{"compound": "K₂Ca(CO₃)₂", "space_group": "R3̄m", "method": "DFT-r2SCAN", "volume [Å³/atom]": 13.7, "experimental value": "volume = 13.76 Å³/atom (diffraction)"}
{"compound": "Sr6ScRu2O12", "space_group": "C2/m", "method": "DFT-r2SCAN", "calculated band-gap energy [eV]": 0.00}
{"compound": "TlSmSe₂", "space_group": "R3̄m", "method": "r²SCAN+rVV10", "remark": "4f levels left out", "calculated band-gap energy [eV]": 1.35}
{"compound": "CdBeS₂", "space_group": "Pmc2₁", "method": "DFT-r2SCAN", "average on-site force constant of Cd [N/m]": 107, "average on-site force constant of Be [N/m]": 114, "average on-site force constant of S [N/m]": 151}